First-principles data

| crystal | symmetry | method | atomic volume [A^3/atom] | observed |
|---|---|---|---|---|
| SrZrP2O8 | P-3m1, trigonal | r²SCAN | 14.1 | - |
| RuCuBaO5 | C2/c, monoclinic | r2SCAN+U | 13.4 | - |
| C6H8BrNO | P21/c | r2SCAN+rVV10 | 10.5 | volume = 10.88 Å³/atom (295 K, diffraction) |
| KVTeO6 | P-31c | r²SCAN | 14.9 | - |